Computed values

[DD-RSH-CAM] Li4MgP2 (R3m): calculated E_gap = 2.26 eV
[hybrid DFT (HSE06)] TlHgI (P4/nmm): calculated E_gap = 2.17 eV
[G0W0 with spin-orbit coupling] Na2LiRhH6 (P-3m1): calculated E_gap = 5.19 eV
[DD-r2SCANH] AlN (P6_3/mmc): calculated E_gap = 7.24 eV; vs experimental value: AlN (hexagonal, P63mc): band gap 5.9 eV (293 K)
[r2SCAN+rVV10] Th(CN2)2 (I4/mcm): calculated E_gap = 2.03 eV
[hybrid DFT (HSE06)] Cs5AgCl4 (R-3m): calculated E_gap = 2.03 eV
[DD-r2SCANH] Ca2B2O5 (P2_1/c): calculated E_gap = 8.65 eV
[hybrid DFT (HSE06)] Tl2AgScF6 (Fm-3m): calculated E_gap = 4.07 eV
[hybrid DFT (HSE06)] LiCu2VS4 (P-42m): calculated E_gap = 1.95 eV
[hybrid DFT (HSE06)] YBi(PO4)2 (I-4m2): calculated E_gap = 6.25 eV
[DFT (r2SCAN)] Li2IrSb (F-43m): calculated E_gap = 0.00 eV
[DD-r2SCANH with spin-orbit coupling] LiAuAl2Te4 (I-4): calculated E_gap = 2.21 eV
[r2SCAN+rVV10] Pd4AuTl2Se2 (P4/mmm): calculated E_gap = 0.00 eV
[DFT-PBEsol] Ti5MoCuGe (Pmm2): calculated E_gap = 0.00 eV
[r2SCAN+rVV10] LiSnS2 (R-3m): calculated E_gap = 0.00 eV
[DFT (r2SCAN)] ZnAl2SnAs4 (I-4): calculated E_gap = 1.15 eV
[DFT (r2SCAN)] Bi12SnO20 (I23): calculated E_gap = 2.85 eV; vs experimental value: band gap 2.86 eV (powder, 295 K, diffuse reflectance)
[DFT (r2SCAN)] LiCuAl6 (Fm-3m): calculated E_gap = 0.00 eV
[DFT (r2SCAN)] GaSb2O6 (P4_2/mnm): calculated E_gap = 0.00 eV
[r2SCAN+D4] BiI2Br (Pnma): calculated E_gap = 1.99 eV
[hybrid DFT (HSE06)] GaGe2Te (R3m): calculated E_gap = 0.85 eV
[DD-RSH-CAM with spin-orbit coupling] Cs2Hg3Se4 (Ibam): calculated E_gap = 2.76 eV; vs experimental value: band gap 2.6 eV
[DFT (r2SCAN)] NbFeAs (F-43m): calculated E_gap = 0.81 eV
[hybrid DFT (HSE06)] Li6BeO4 (P42/nmc): calculated E_gap = 7.15 eV